The (11-20) surface of SnGe3 (R3m) (4.2 Å film, hydrogen-capped) was studied in r2SCAN meta-GGA, where its E_vac − E_VBM equals 5.04 eV. A two-dimensional crystal of In2SeS (R3m) (N = 2 layers) was studied in DFT-LDA, where its E_vac − E_VBM equals 5.90 eV. Within DFT (PBE), a sheet of InCl is found to have an E_vac − E_VBM of 5.23 eV. Within DFT (PBEsol), a (11-20) slab of MgCd2ZnO4 (P3m1) (5.1 Å thick film) is found to have an E_vac − E_VBM of 5.63 eV. The (110) surface of GeSiO4 (C2221) (5.1 Å film) was studied in vdW-DF2, where its E_vac − E_VBM equals 8.72 eV. Within HSEsol, a (1 0 0) slab of rutile TiO2 (9.2 Å thick film) is found to have an E_vac − E_VBM of 8.82 eV. In experiments on TiO2 (P42/mnm), the ionisation energy is 7.36 eV (single crystal, (001) face, photoelectron spectroscopy). Within DFT (PBEsol), a (1 1 0) slab of thortveitite-type Cd2As2O7 (16.4 Å thick film) is found to have an E_vac − E_VBM of 7.26 eV. Within PBE0@PBE, a two-dimensional crystal of SnGeSeTe (Pmc21) (N = 2 layers) (remark: doubtful) is found to have an E_vac − E_VBM of 4.85 eV. Within DFT (PBE), a (0 1 0) slab of Au2O3 (Fdd2) (6.4 Å thick film) is found to have an E_vac − E_VBM of 6.58 eV. Within DFT (PBE), a sheet of WMoS4 is found to have an E_vac − E_VBM of 5.72 eV. The (101) surface of TlSe (I4/mcm) (10.3 Å film) was studied in DFT (PBEsol), where its E_vac − E_VBM equals 4.94 eV. Within r2SCAN meta-GGA, a (1 1 0) slab of CuInTe2 (I-42d) (4.5 Å thick film) is found to have an E_vac − E_VBM of 4.94 eV. A (1 1 0) slab of 3C-SiC (F-43m) (6.2 Å film with H-terminated surfaces) was studied in DFT (PBE), where its E_vac − E_VBM equals 5.16 eV. Within MS2, a two-dimensional crystal of 1T-HfS2 (N = 2 layers) is found to have an E_vac − E_VBM of 6.61 eV. A (0 0 1) slab of ScAlN2 (I41/amd) (4.2 Å thick film) was studied in rev-vdW-DF2, where its E_vac − E_VBM equals 3.85 eV. Within optB88-vdW, a (1 1 0) slab of NaS2 (I-42d) (6.9 Å thick film) is found to have an E_vac − E_VBM of 5.30 eV. The (11-20) surface of CuPt-ordered GaAlAs2 (R3m) (12.1 Å film) was studied in DFT (PBE), where its E_vac − E_VBM equals 5.14 eV. Within LAK, the (10-10) surface of wurtzite AlP (P63mc) (6.7 Å film) is found to have an E_vac − E_VBM of 6.14 eV. A (1 0 0) slab of CaSrO4 (I422) (4.9 Å thick film) was studied in PBE0@PBE, where its E_vac − E_VBM equals 5.75 eV. Within DFT-LDA, a (1 1 0) slab of cubic CdS (F-43m) (4.2 Å thick film) is found to have an E_vac − E_VBM of 6.02 eV. Measurements on CdS (phase not stated) find an ionisation energy of 6.7 eV (single crystal, (110) face, 1x1 surface). Within vdW-DF-C09, a sheet of Hf4ZrSe10 (C2/m) (1 layer) is found to have an E_vac − E_VBM of 5.72 eV. Within revPBE+D3(BJ), the (11-20) surface of Mg3STe2 (P-3m1) (10.0 Å film) is found to have an E_vac − E_VBM of 4.55 eV. Within DFT (PBEsol), a (0 1 0) slab of brannerite-type CdV2O6 (C2/m) (5.3 Å thick film) is found to have an E_vac − E_VBM of 7.00 eV. A (010) film of SiO2 (about 9 Å thick) was studied in SCAN, where its E_vac − E_VBM equals 6.91 eV.